Simulation summary

compound  space group  system  functional  volume [Å³/atom]  experimental value
Y3CH5  P-62m  -  SevenNet-l3i5 (machine-learned potential)  12.5  -
cubic AlN  F-43m  -1% equibiaxial strain in (111)  GGA-PBEsol  10.3  unstrained AlN (P63mc): volume 10.43 Å³/atom (diffraction)
ordered Ta0.5Nb0.5N  P3m1  -  PET-MAD-S 1.6 (machine-learned potential)  13.0  -
In4Ba  I4/mmm  -  GGA-PBEsol  29.3  -
Ti2GeO6  C222  -  PBE+U  19.9  -
InGa3As2Sb2  Amm2  +4.5% biaxial strain in the (010) plane  PET-OMat-S (machine-learned potential)  30.4  -
WBi2O6  Cmce  uniaxial [001] strain of -1%  PET-OMat-S (machine-learned potential)  14.0  unstrained WBi2O6 (Pca21): volume 13.55 Å³/atom (diffraction)
ScTe  Fm-3m  -  GGA-PBE  25.6  ScTe (P63/mmc): volume 24.71 Å³/atom (293 K, diffraction)